formula & space group & case & lab value & theory & result \\
\hline
MgAu$_2$Ga & Fm-3m, no. 225 & - & MgAu2Ga (P63/mmc): volume = 17.91 Å³/atom (297 K, diffraction) & hybrid DFT (HSE06) & volume per atom 17.1 Å³/atom \\
Mg4HgPbSe4Te2 & Cm & +1.5% biaxial strain in the (010) plane & - & rSCAN & directional harmonic mean hole mass ⟨1/m$_h$*⟩⁻¹ 0.873 mₑ \\
ordered Mg$_{0.75}$Zn$_{0.25}$O & Pmmm, no. 47 & (100) biaxial strain, ε = -1% & - & DFT-PBEsol & static dielectric constant ε$_0$ 12.1 \\
Ni3In & P63/mmc & - & - & DFT (r2SCAN) & net magnetic moment μ 0.21 μB per atom \\